First-principles data

| Crystal | Symmetry | Case | experiment | Theory | Remark | Result |
|---|---|---|---|---|---|---|
| ZrCu2Hg | Fm-3m | on the lattice of ZrCu2Zn | - | PET-MAD-S 1.6 (machine-learned potential) | - | lowest optical phonon at the zone centre (negative if imaginary) 160.4 cm⁻¹ |
| BaAg2SnS2Te2 | C2 | - | - | PBEsol | - | formation energy -0.6 eV per atom |
| hexagonal GaTe | P63/mmc | - | GaTe (C2/m): volume = 29.94 Å³/atom (diffraction) | LDA | - | volume 29 Å³ per atom |
| Cs2SrZnI2Br4 | I4/mmm | - | - | LDA+U | - | electron effective mass 0.28 electron masses |
| Mg2ScCu | P4mm | - | - | PBEsol | - | bulk modulus 54 GPa |
| CaTe | P63/mmc | - | CaTe (Fm-3m): optical gap = 4.1 eV | DD-r2SCANH | - | computed band gap 2.9 eV |
| rubidium hydrosulfide | Cmcm | -2% biaxial strain parallel to (001) | - | r2SCAN | - | longest distance from S to its first shell of neighbours 1.347 Å; strain normal to the (001) plane 1.399 % |
| TaNiSi | F-43m | 10 GPa | - | PBEsol | - | lowest optical phonon at the zone centre (negative if imaginary) 260.4 cm⁻¹; electron-phonon coupling constant λ 1.043; electrons' mean free path at 300 K 1.833 nm |
| BaMgAg2V2O8 | P-3 | - | - | HSE12s | - | computed smallest direct gap 5.094 eV; hole mass (harmonic mean over directions) 2.159 m_e; shear modulus (Hill average) 37.07 GPa; Young's modulus (Hill average) 97.68 GPa; elastic constant C11 155.2 GPa; elastic constant C12 78.81 GPa |
| K4Li4Te3Se | Pm | - | - | r2SCAN | - | hole mass (harmonic mean over directions) 0.717 m_e; highest zone-centre vibration of the computed cell 310.9 cm⁻¹; energy of mixing from KLiTe and KLiSe in the Pnma structure 9.197 meV/atom |
| Sc3In2YN6 | P2/m | - | - | r2SCAN | - | formation energy -1.4 eV per atom |
| Ba2GaNbO6 | Fm-3m | - | - | r2SCAN | - | density 6.745 g/cm³; mean distance to the nearest neighbour 2.175 Å; lattice constant a 8.068 Å; mean distance from the Nb site to its 6 nearest neighbours 2.003 Å |
| Pt2IrAg | Pmmm | - | - | PBEsol | - | formation energy 0.1 eV per atom |
| WC-type ruthenium monoboride | - | +3.6% (11-20) biaxial strain, out-of-plane dimension fixed | - | r2SCAN | - | lowest optical phonon at the zone centre (negative if imaginary) 431.8 cm⁻¹ |
| T′-La2PdO4 | - | - | - | HSE06 | - | formation energy -2.7 eV per atom |
| WCdInF6 | P312 | - | - | r2SCAN | doubtful: a missing or small moment may come from starting with too little spin, or none | density of states within about 0.2 eV of the Fermi level 1.291 states/eV per atom |
| AlY2Sc | P4/mmm | - | - | PBEsol | - | elastic constant C13 51.39 GPa; elastic constant C33 63.52 GPa; elastic constant C44 51.23 GPa; Drude plasma energy (mean over directions) 2.960 eV; Drude plasma energy (in the basal plane) 2.998 eV; Drude plasma energy (along c) 2.884 eV |
| In2Hf2O7 | C2/m | - | - | evGW@r2SCAN | - | computed smallest direct gap 4.819 eV |
| ZnAlGaSe2STe | P1 | - | - | PBEsol | - | formation energy -0.6 eV per atom |
| Rb2SeCl4Br2 | I4/mmm | - | - | EV93 | - | mean electronic relative permittivity 3.508; long-wavelength refractive index (mean over directions) 1.873; birefringence (extraordinary less ordinary index) 0.130 |
| Rb2MoCl4Br2 | I4/mmm | lattice parameters set to Cs2MoCl4Br2 values | - | PBEsol | - | density of states within about 0.2 eV of the Fermi level 0.678 states/eV per atom; spin polarisation near the Fermi level 100 %; largest spin moment on one atom 1.435 μB |
| Rb2Zn2OSe2 | C2/m | - | - | MACE-MPA-0 (machine-learned potential) | - | formation energy -1.2 eV per atom |
| OsSi4As4 | P1 | lattice parameters set to OsSi4P4 values | - | r2SCAN | without LO-TO splitting | highest zone-center phonon 519 cm⁻¹ |
| Te2P2S | R-3m | - | - | LDA | - | elastic constant C13 20.63 GPa; elastic constant C33 48.47 GPa; elastic constant C44 17.96 GPa; Poisson's ratio (Hill average) 0.229 |